Computed values

We ran HSE06 on Ba2MgF6 (P63mc) and found that its calculated band gap is 9.16 eV.

We ran r²SCAN on NaLi2MoF6 (R3) and found that its calculated band gap is 3.13 eV.

We ran DD-r²SCANH with spin-orbit coupling on SrBe(CN2)2 (I-42d) and found that its calculated band gap is 6.91 eV.

We ran HSE06 on monoclinic Zn2BeMoN4 (Pc, no. 7) and found that its calculated band gap is 3.32 eV.

When trigonal NaCd2ScTe4 (P-3m1, no. 164) is calculated with r²SCAN, the calculated band gap is 1.15 eV.

When ZnSiP2 (I-42d) is measured, the band gap is 2.1 eV (chalcopyrite, earlier experiments on single crystals). When chalcopyrite ZnSiP2 is calculated with HSE06, the calculated band gap is 2.00 eV.

We ran r²SCAN on CsMo3Te6 (P-1) and found that its calculated band gap is 0.00 eV.

When orthorhombic Ba4MnO5 (Pmmn, no. 59) is calculated with r²SCAN+U, the calculated band gap is 0.77 eV.

When hexagonal Ba3AsN (P63/m, no. 176) is calculated with HSE06, the calculated band gap is 1.87 eV.

When tetragonal CaO2 (I4/mmm, no. 139) is calculated with DD-r²SCANH, the calculated band gap is 6.81 eV.

When rhombohedral Pb2ZnTeO6 (R3, no. 146) is calculated with HSE06, the calculated band gap is 2.81 eV.

We ran r²SCAN on Li5GaS4 (P21/m) and found that its calculated band gap is 3.38 eV.